First-principles data

Ca2Mg6SnP6 (space group R-3) was studied in r2SCAN, where its lightest principal electron mass equals 0.38 mₑ, its maximum directional electron effective mass equals 0.62 mₑ, its splitting between the lowest and next conduction bands at the conduction band minimum equals 0.70 eV, its smallest vertical gap to the next band up among states near the conduction band edge equals 0.43 eV, its splitting between the spin-up and spin-down conduction band minima equals 0.00 eV and its lowest hole effective mass in any crystal direction equals 1.18 mₑ.
Tl2SrF4 (space group I4/mmm) was studied in r2SCAN, where its lightest principal electron mass equals 0.51 mₑ, its maximum directional electron effective mass equals 8.84 mₑ, its m*_DOS,e equals 1.98 mₑ, its splitting between the lowest and next conduction bands at the conduction band minimum equals 0.05 eV, its smallest vertical gap to the next band up among states near the conduction band edge equals 0.00 eV and its splitting between the spin-up and spin-down conduction band minima equals 0.00 eV.
Within r2SCAN+rVV10, Hf3OS5 (space group P2_1/m) is found to have a lightest principal electron mass of 0.30 mₑ, a maximum directional electron effective mass of 6.22 mₑ, a splitting between the lowest and next conduction bands at the conduction band minimum of 0.24 eV, a smallest vertical gap to the next band up among states near the conduction band edge of 0.00 eV, a splitting between the spin-up and spin-down conduction band minima of 0.00 eV and a lowest hole effective mass in any crystal direction of 0.47 mₑ.
Measurements on Bi2S3 (Pnma) find an electron mass of 0.76 m_e (polycrystal, 3.4e+19 carriers per cm³, 295 K). bismuthinite (Bi2S3) was studied in r2SCAN+D4, where its lightest principal electron mass equals 0.37 mₑ, its maximum directional electron effective mass equals 1.34 mₑ, its m*_DOS,e equals 0.81 mₑ, its splitting between the lowest and next conduction bands at the conduction band minimum equals 0.38 eV, its smallest vertical gap to the next band up among states near the conduction band edge equals 0.12 eV and its splitting between the spin-up and spin-down conduction band minima equals 0.00 eV.
MgGa2SiAs4 (space group I-4) was studied in r2SCAN+rVV10, where its lightest principal electron mass equals 0.13 mₑ, its maximum directional electron effective mass equals 0.17 mₑ, its splitting between the lowest and next conduction bands at the conduction band minimum equals 0.49 eV, its smallest vertical gap to the next band up among states near the conduction band edge equals 0.42 eV, its splitting between the spin-up and spin-down conduction band minima equals 0.00 eV and its lowest hole effective mass in any crystal direction equals 0.42 mₑ.